Crystal	Space group	Case	Functional	Result	experiment
thallium lanthanum cadmium selenide TlLaCd2Se4	P-3m1	carriers: electrons	PBEsol, with the gap widened to HSE06's	high-frequency dielectric constant with the band gap corrected to the HSE06 value 7.4; static relative permittivity ε_r with the bandgap opened to match HSE06 20.0	-
K2YSbSe4	P2/m	-	r²SCAN+rVV10	average volume per atom 28.7 Å3/atom	-
CaAl intermetallic	Cmcm	element: Al	PBEsol, harmonic	minimum PBEsol ω_opt at Γ (< 0 if imaginary) 143 cm-1; GGA-PBEsol frequency of the top Gamma-point phonon excluding the LO shift 314 cm-1; PBEsol frequency of the softest cell-doubling mode (negative values denote imaginary modes) -67 cm-1; PBEsol frequency of the most unstable phonon mode (negative, or 0 if no mode is unstable) -68 cm-1; upper edge of the PBEsol phonon spectrum 314 cm-1	-
bismuth cadmium selenide BiCdSe	R-3m	-	r²SCAN with spin-orbit coupling	r²SCAN bandgap E_g with SOC 0.20 eV	-
Ca2GaSiI	R3m	-	r²SCAN+rVV10	magnetization M 0.00 Bohr magnetons per atom	-
lithium calcium magnesium oxide Li6CaMg2O6	R-3	-	HSE06	computed E_gap 6.55 eV	-
K4BaSi3O9	Ama2	-	r²SCAN, static, by perturbation theory	maximum co-polarised NLO coefficient d in the static limit 0.61 pm/V; powder average of the second-order non-linear coefficient d at zero frequency 0.26 pm/V	-
Ca2MgAl3	R-3m	-	PBEsol	computed E_gap 0.00 eV	-
Pb3SnSe3Br2	P3m1	-	HSE06	computed E_g (direct) 1.12 eV	-
silicon(II) chloride	Pnma	-	r²SCAN+rVV10	average volume per atom 27.2 Å3/atom	SiCl2 (C2/c): volume 30.35 Å³/atom (293 K, diffraction)
Hg3Tl7 intermetallic	P6_3mc	-	r2SCAN	average volume per atom 29.8 Å3/atom	-
rocksalt scandium monosulphide	Fm-3m	-	r²SCAN+rVV10	magnetization M 0.00 Bohr magnetons per atom	-
NaSrPt intermetallic	Pnma	-	PBEsol	density 6.74 g/cc; DOS at E_F 0.34 per eV per atom	-
thorium rhodium antimonide ThRhSb	P6_3mc	-	r2SCAN	density 10.64 g/cc; energy relative to competing phases 85 meV/atom; cohesive energy 5.73 eV per atom; DOS at E_F 0.18 per eV per atom	-
La4Lu intermetallic	I4/m	-	r2SCAN	density 6.75 g/cc; cohesive energy 3.98 eV per atom; DOS at E_F 1.37 per eV per atom	-
ZrSiAs	P4/nmm	-	r2SCAN	ρ(300 K) 20.0 μΩ cm	-
V3Sn intermetallic	Pm-3n	-	r2SCAN	max. atomic moment 1.51 μB; saturation magnetization 0.00 T; magnitude of the spin polarization at the Fermi level 0.0 %; energy of the lowest non-ferromagnetic order relative to the ferromagnetic state -55 meV per magnetic atom	-
titanium copper hydride TiCuH	P4/nmm	-	r2SCAN	max. atomic moment 0.32 μB; saturation magnetization 0.00 T; magnitude of the spin polarization at the Fermi level 0.0 %; energy of the lowest non-ferromagnetic order relative to the ferromagnetic state -7 meV per magnetic atom	-
PtSbTe	P3m1	-	r²SCAN+rVV10	magnetization M 0.00 Bohr magnetons per atom	-
magnesium monosulfide	F-43m	temperature: 300	Boltzmann equation in PET-MAD (on a structure that the potential relaxed and DFT didn't)	average lattice thermal conductivity at 300 K from the Boltzmann transport equation with a machine-learned potential 47.30 W/m·K; maximum directional lattice thermal conductivity κ_lat at T = 300 K (BTE with MLIP force constants) 47.30 W/m·K; min. principal κ_L (300 K, BTE, MLIP) 47.3 W/m·K; κ_L anisotropy (max/min) at 300 K from the phonon BTE with an ML potential 1.00; average lattice thermal conductivity without isotope scattering at 300 K from the Boltzmann transport equation with a machine-learned interatomic potential 50.30 W/m·K; phonon ⟨Γ/ω⟩ at 300 K (MLIP, BTE) 0.6 %	-
TbScW2C3	Cm	-	r2SCAN	density 10.29 g/cc; energy relative to competing phases 29 meV/atom; DOS at E_F 0.23 per eV per atom	-
bismuth protactinium oxide BiPaO4	Pmmn	-	r2SCAN	high-frequency dielectric constant 6.25; lowest Γ-point optical vibrational wavenumber 52 cm-1; maximum phonon frequency ω_max at Γ (with NAC) 627 cm-1	-
thorium palladium silicide ThPd2Si2	I4/mmm	-	PBEsol	shear modulus of elasticity 70 GPa; Young modulus 184 GPa	-
cobalt aluminum vanadium oxide CoAlV2O8	Cm	-	PBE, of the electrons alone, at long wavelengths	refractive index (RI) 2.991; birefringence Δn 0.864	-